First-principles data

A vanadium dopant on a titanium site in cubic TiBaO₃ (Pm3̄m) (x_V = 25%) was studied in PBE+U, where its net spin magnetic moment per cell equals 1 Bohr magnetons and its maximum spin magnetic moment on a single atom equals 0.802 Bohr magnetons.

Al4GaAs5 (Cm) was studied in LAK, where its volume per atom equals 23.6 Å^3/atom.

cubic ordered HgTe₀.₂₅Se₀.₇₅ (P4̄3m) was studied in PBEsol, where its bulk modulus B equals 49 GPa.

Within PBE+D3(BJ), a neutral copper interstitial defect in trigonal ZrTe₂ (P3̄m1) (supercell size: 27 atoms) is found to have a density of states within about 0.4 eV of the Fermi energy of 0.366 states/eV per atom.

Within PBE, the (10-10) surface of NiFe (R-3m) (5.0 Å film) is found to have a density of states within about 0.2 eV of the Fermi energy of 1.045 states/eV per atom, a spin polarisation of the electronic states near the Fermi level of -67.68 % and a maximum spin magnetic moment on a single atom of 3.054 Bohr magnetons.

Within PBE, As substituting for Se (next to 3 Zn) in a sheet of ZnBi2Se4 (25% As) (remark: doubtful) is found to have an electron work function of 5.47 eV.

tetragonal Co₂B (I4/mcm) was studied in MACE-MPA-0 (machine-learned potential), where its volume per atom equals 8.6 Å^3/atom. As measured, Co2B (I4/mcm) has a volume of 8.85 Å³/atom (diffraction).

A neutral antimony interstitial in rhombohedral Sb₂Te₃ (R3̄m) (Sb-rich case, periodic cell with 35 atoms) was studied in r²SCAN+rVV10 (remark: doubtful: it includes the strain energy of another functional's geometry), where its E_f equals 2.17 eV.

Within PBEsol, orthorhombic CuCdGe(0 1 0) (Ima2) (9.5 Å slab) is found to have a specific surface energy of 1.02 J/m².

tetragonal RuNi(1 1 0) (P4/mmm) (5.4 Å slab) was studied in r2SCAN, where its nearest-neighbor distance averaged over all atoms equals 2.513 Å, its height difference between the highest and lowest nuclei in the film equals 3.541 Å and its smallest interatomic separation equals 2.499 Å.

monoclinic Co₄Fe (C2/m) was studied in PBEsol, where its formation energy equals 0.03 eV per atom.

A two-dimensional structure of monoclinic Bi₃SbTe₆ (Cm) (1 ML) was studied in PBEsol+D3, where its E_vac − E_VBM equals 5.08 eV.

orthorhombic SnSi₂Ge₃(0 1 0) (Imm2) (slab thickness 12.3 Å, H-passivated) was studied in PBE, where its E_vac − E_VBM equals 4.23 eV.

A two-dimensional structure of monoclinic ordered InTe₀.₅Se₀.₅ (C2/m) (1 ML) was studied in rev-vdW-DF2, where its electron affinity (EA) equals 4.07 eV.

Within PBE+D3, tetragonal AlGa₂PAs₂ (I4̄m2) (remark: doubtful: it includes the strain energy of another functional's geometry) is found to have a formation energy of -0.41 eV per atom.

Within PBEsol, monoclinic ordered Sc₀.₆Ga₀.₄N(1 0 0) (C2/m) (4.5 Å slab) is found to have a specific surface energy of 2.97 J/m².